DFT results

At the LDA level, tetragonal ordered Ga0.5Al0.5Sb (P-4m2) (+1% uniaxial strain along [110]) shows a volume of 28.2 A^3/atom.
Experimentally, unstrained BaS (Fm-3m) has a volume of 32.58 Å³/atom (diffraction). According to PBEsol, hexagonal barium sulfide (BaS) (P63/mmc) (+1.6% uniaxial strain along [1-100]) has a volume of 32.1 A^3/atom.
When GeP3 (R-3m) at ambient pressure is measured, the volume is 17.81 Å³/atom (diffraction). According to PET-MAD-S 1.6 (machine-learned potential), rhombohedral germanium triphosphide (GeP3) (R-3m) (at 2 GPa) has a volume of 17.2 A^3/atom.
At the SevenNet-l3i5+D3(BJ) (machine-learned potential) level, ZrSi3O8 (C222) shows a volume of 10.0 A^3/atom.
According to LDA, monoclinic WPdGe2 (P21) has a volume of 15.0 A^3/atom.
At the SevenNet-0 (machine-learned potential) level, rhombohedral LaY4N5 (R-3m) shows a volume of 15.5 A^3/atom.
Measurements on unstrained InSb (F-43m) find a volume of 33.98 Å³/atom (diffraction). At the optB88-vdW level, indium antimonide (InSb) (+2% uniaxial strain along [001]) shows a volume of 37.1 A^3/atom.
At the PBE level, rhombohedral MgPbSe2 (R-3m) shows a volume of 25.3 A^3/atom.
According to PBEsol, monoclinic ordered ScTa0.5Nb0.5O4 (P2) (-1.5% uniaxial strain along [001]) has a volume of 11.5 A^3/atom.
At the BLYP+D3 level, Cu2InAlS4 (I-4) shows a volume of 20.3 A^3/atom.
According to PET-MAD-S 1.6 (machine-learned potential), trigonal In3Ga2AlSb6 (P3m1) has a volume of 32.0 A^3/atom.
At the PET-MAD-S 1.6 (machine-learned potential) level, tetragonal Au4NBr (I-4m2) shows a volume of 19.1 A^3/atom.